{"formula": "zinc beryllium selenide (ZnBeSe2)", "sg": "P63mc", "xc": "DFT (r2SCAN)", "ρ_calc [g/cm3]": 4.83, "E_hull (compound itself excluded from the hull) [meV per atom]": 47, "energy of cohesion [eV atom⁻¹]": 3.43}
{"formula": "silver tin selenide (Ag2SnSe3)", "sg": "Cc", "xc": "r2SCAN+rVV10", "rigidity modulus [GPa]": 9, "tensile modulus [GPa]": 26}
{"formula": "lanthanum zirconium antimonide (La4ZrSb5)", "sg": "I4/m", "xc": "DFT (r2SCAN)", "V/N [A^3/atom]": 32.8}
{"formula": "Na3AlP2", "sg": "I-42d", "xc": "DFT (r2SCAN)", "ρ_calc [g/cm3]": 2.09, "energy of cohesion [eV atom⁻¹]": 2.82, "measured": "Na3AlP2 (orthorhombic, Ibam): density = 1.94 g/cm³ (X-ray density)"}
{"formula": "lithium iron carbide (Li2FeC)", "sg": "P6/mmm", "case": "no spin", "xc": "DFT (r2SCAN)", "ρ_calc [g/cm3]": 3.12, "energy of cohesion [eV atom⁻¹]": 3.34, "N(E_F) [per eV per atom]": 1.17}
{"formula": "phoenicochroite (Pb2CrO5)", "xc": "hybrid DFT (HSE06)", "calculated E_g [eV]": 2.65, "measured": "Pb2CrO5 (C2/m): band gap = 2.2 eV (film, spectral photoconductivity)"}
{"formula": "Mg-Ag-Au compound MgAgAu", "sg": "P63/mmc", "xc": "DFT (r2SCAN)", "bulk modulus K [GPa]": 91}
{"formula": "Li2CuSiO4", "sg": "I-42m", "xc": "DFT (r2SCAN)", "ρ_calc [g/cm3]": 3.53, "energy of cohesion [eV atom⁻¹]": 5.08}
{"formula": "Cs4BiCl", "sg": "I41/amd", "xc": "r2SCAN+rVV10", "ρ_calc [g/cm3]": 3.94, "E_hull (compound itself excluded from the hull) [meV per atom]": 88, "energy of cohesion [eV atom⁻¹]": 2.21}
{"formula": "copper bromide (CuBr)", "sg": "Fddd", "xc": "rev-vdW-DF2", "net spin moment [μ_B/atom]": 0.00}
{"formula": "Li2WTcO6", "sg": "Pc", "xc": "r2SCAN+U", "formation energy per atom [eV atom⁻¹]": -2.15}
{"formula": "barium tin fluoride (BaSnF6)", "sg": "R-3", "xc": "hybrid DFT (HSE06)", "calculated lowest direct bandgap [eV]": 7.92}
{"formula": "TiIrZnAl", "sg": "F-43m", "xc": "r2SCANh", "calculated E_g [eV]": 0.83}
{"formula": "cesium strontium yttrium chloride (CsSrYCl6)", "sg": "P312", "xc": "DFT-PBE", "calculated lowest direct bandgap [eV]": 5.42}
{"formula": "cryolite-type Na3CuF6", "sg": "P21/c", "xc": "DFT (r2SCAN)", "remark": "the magnetic order is undecided", "site magnetic moment (max.) [μB]": 1.22, "saturation magnetization [T]": 0.20, "energetic preference for ferromagnetism over the lowest-lying alternative ordering [meV per magnetic atom]": 0.0}
{"formula": "technetium fluoride (TcF4)", "sg": "I-42m", "xc": "a study of an altermagnet's splitting in HSE06 (with r2SCAN's k-mesh correction)", "remark": "from a coarse k-mesh", "mean AM spin splitting at the HSE06 level [eV]": 0.015}